{"formula": "epsilon-tellurium(IV) iodide", "xc": "r2SCAN, corrected for spin-orbit coupling", "formation energy [eV/atom]": -0.13, "measured": "TeI4 (phase not stated): formation enthalpy = -42.16 kJ/mol (298.15 K, e.m.f.)"}
{"formula": "Cs3Bi2Br9", "sg": "P-3m1", "xc": "rev-vdW-DF2", "volume [Å³/atom]": 38.2, "measured": "volume = 38.79 Å³/atom (diffraction)"}
{"formula": "Zr2InC MAX phase", "sg": "P63/mmc", "xc": "PBEsol, at 300 K with vibrations, on the crystal relaxed again in that", "volume [Å³/atom]": 18.1}
{"formula": "beryllium hexaaluminate (BeAl₆O₁₀)", "sg": "No. 14", "xc": "optB86b-vdW", "calculated least direct gap [eV]": 5.42}
{"formula": "tetragonal bismuth(III) oxyiodide", "sg": "No. 129", "xc": "revPBE", "remark": "it relaxed far from the starting structure", "calculated least direct gap [eV]": 1.87, "measured": "smallest direct gap = 1.94 eV (298 K, optical absorption)"}
{"formula": "orthorhombic OsB2", "sg": "Pmmn", "xc": "B3LYP", "bulk modulus [GPa]": 307, "measured": "bulk modulus = 365 GPa"}
{"formula": "rhenium tetraboride (ReB₄)", "sg": "No. 194", "xc": "BEEF-vdW", "volume [Å³/atom]": 8.1}
{"formula": "tetragonal pentatantalum trisilicide", "xc": "BLYP", "formation energy [eV/atom]": -0.40, "measured": "formation enthalpy = -335 kJ/mol (298 K)"}
{"formula": "rock-salt PbTe", "sg": "Fm-3m", "xc": "r2SCAN+D3", "isotropic shear modulus [GPa]": 27.5, "isotropic Young's modulus [GPa]": 68.1, "isotropic Poisson's ratio": 0.239, "elastic constant C11 [GPa]": 123, "elastic constant C12 [GPa]": 3.9, "elastic constant C13 [GPa]": 3.9, "measured": "shear modulus = 23.1 GPa, Young's modulus = 54.1 GPa (300 K, from measured sound speeds, ultrasonic pulse-echo), Poisson's ratio = 0.26, C11 = 108 GPa (303.2 K, measured by Houston et al.), C12 = 7.64 GPa (single crystal, 303.2 K)"}
{"formula": "thortveitite-type dimanganese diphosphate", "sg": "No. 12", "xc": "B3LYP", "formation energy [eV/atom]": -2.38}
{"formula": "bixbyite-type dithulium trisulfide", "xc": "HSEsol", "lattice constant a [Å]": 12.382, "measured": "a = 12.489 Å (diffraction)"}
{"formula": "rock-salt gadolinium monoarsenide", "case": "after r2SCAN+rVV10 structural relaxation", "xc": "r2SCAN+U, with Gd³⁺ and U = 5 eV", "calculated band gap [eV]": 0.00}
{"formula": "YbFe₂O₄", "sg": "No. 166", "xc": "DFT-r2SCAN", "cohesive energy [eV per atom]": 5.49}
{"formula": "chalcopyrite copper indium disulfide", "xc": "r2SCAN+rVV10", "cohesive energy [eV per atom]": 3.87}
{"formula": "α-dibismuth trimolybdenum dodecaoxide", "xc": "PBE0", "calculated band gap [eV]": 4.71, "measured": "band gap = 2.88 eV"}
{"formula": "jamesonite (Pb₄FeSb₆S₁₄)", "xc": "PBE0", "elastic constant C33 [GPa]": 40.7, "elastic constant C44 [GPa]": 17.8, "elastic constant C66 [GPa]": 9.7}
{"formula": "tetragonal terbium(III) phosphate", "xc": "B3LYP", "volume [Å³/atom]": 12.4, "measured": "volume = 12.19 Å³/atom (diffraction)"}
{"formula": "rock-salt KCl", "sg": "Fm-3m", "xc": "HSEsol", "remark": "of the electrons alone, at long wavelengths", "refractive index": 1.51, "birefringence": 0.000, "measured": "refractive index = 1.474 (at 2700 nm)"}
{"formula": "Sr₄V₂O₄(Se₂O₅)(SeO₃)₄", "sg": "No. 43", "xc": "DFT (LDA)", "calculated band gap [eV]": 2.61, "measured": "band gap = 2.66 eV (powder, UV-vis diffuse reflectance)"}
{"formula": "Y2C electride", "sg": "R-3m", "xc": "DFT-PBEsol", "lattice constant a [Å]": 3.565, "lattice constant c [Å]": 18.233, "measured": "a = 3.616, c = 17.965 Å"}
{"formula": "dimanganese silicate (Mn₂SiO₄)", "sg": "No. 62", "xc": "RPBE", "longitudinal speed of sound [km/s]": 4.81, "transverse speed of sound [km/s]": 2.77, "Debye temperature [K]": 383, "measured": "longitudinal speed of sound = 6.988 km/s (olivine, single crystal, 298 K, Hill average of single-crystal constants, resonance), transverse speed of sound = 3.636 km/s (olivine, single crystal, 298 K, Hill average of single-crystal constants, resonance), Debye temperature = 535 K (300 K, from elastic constants, derived from measured elastic moduli at T)"}
{"formula": "Ba2YbTaO6", "sg": "Fm-3m", "xc": "DFT-r2SCAN", "spin moment of Yb [μB]": 0.94}
{"formula": "NaInTe₂", "sg": "No. 140", "xc": "AM05", "lattice constant a [Å]": 8.309, "lattice constant c [Å]": 7.160, "measured": "a = 8.33, c = 7.27 Å"}
{"formula": "chromic chloride (CrCl₃)", "sg": "No. 12", "xc": "revTPSS", "spin moment of Cr [μB]": 2.66, "measured": "CrCl3 (R-3): ordered moment = 2.86 μB (single crystal, for Cr, 5.5 K, single-crystal neutron diffraction)"}